DFT (LDA) run on MgHgSe2 (I-42d), +1% uniaxial strain along [001] finished: strain energy = 0.174 meV per atom, σ_uniaxial (tensile > 0) = 0.220 GPa
MACE-MPA-0 (machine-learned potential) run on AlCoF5 (Immm) finished: atomic volume = 12.0 Å3/atom
DFT-HSE06 run on SiO2 (P1) finished: atomic volume = 17.1 Å3/atom; vs observed: volume = 14.74 Å³/atom (diffraction)
DFT-PBEsol run on Fe4Sn3 (I4/mmm) finished: atomic volume = 16.2 Å3/atom
DFT-HSE06 run on Y2O2S (C2/c) finished: calculated bandgap = 4.38 eV; vs observed: Y2O2S (P-3m1): band gap = 4.6 eV
optPBE-vdW run on SnPb2SrTe4 (P2/m) finished: formation energy per atom = -0.74 eV/atom
MACE-MPA-0 (machine-learned potential) run on Ba4Hf3PbO12 (P4/mmm) finished: formation energy per atom = -3.10 eV/atom
DFT-PBEsol run on CdAg2GeS3Se (Cm) (remark: doubtful: the gap is so narrow that the bands may be inverted) finished: harmonic average of the effective mass of holes over crystal directions = 0.154 m_0